According to DFT-HSE06, Al4 Zr5 (P63/mcm) has a calculated band gap of 0.0 eV.
When TiIr (P4/mmm) is measured, the volume is 14.74 Å³/atom (diffraction). According to DFT-r2SCAN, L10 TiIr has a volume of 15 Å³/atom.
According to DFT-r2SCAN, Cu1 Ga2 Mg6 (P-62m) has a density of states within about 0.2 eV of the Fermi level of 0.350 states/eV per atom, a shear modulus (Hill average) of 30.61 GPa, a Young's modulus (Hill average) of 77.17 GPa, an elastic constant C11 of 108.2 GPa, an elastic constant C12 of 29.15 GPa and an elastic constant C13 of 37.14 GPa.
At the PET-OMat-S (machine-learned potential) level, Cd1 Ge1 P1 Sb1 (I212121) shows an energy of formation of 0.0 eV/atom.
Experiment gives unstrained Se (P21/c) a volume of 29.25 Å³/atom (150 K, diffraction). According to PET-OMat-S+D3(BJ) (machine-learned potential), Se (C2221) (under uniaxial strain of +0.5% in the [100] direction) (remark: doubtful: it relaxed to a cell whose proportions differ from the given one's by over 8%) has a volume of 28 Å³/atom.
According to N12, ordered Mg0.2Hg0.8S (P3m1) (uniaxial strain ∥ [1-100]: -3%, transverse dimensions constant) (remark: doubtful: the gap is so narrow that the bands may be crossed or inverted) has a calculated band gap of 0.1 eV.
According to PBEsol0, Bi3AsTe6 (R3m) has a calculated smallest direct gap of 1.064 eV.
According to r2SCAN+SOC, C2 Zr3 (P4/mbm) has a density of states within about 0.2 eV of the Fermi level of 0.559 states/eV per atom.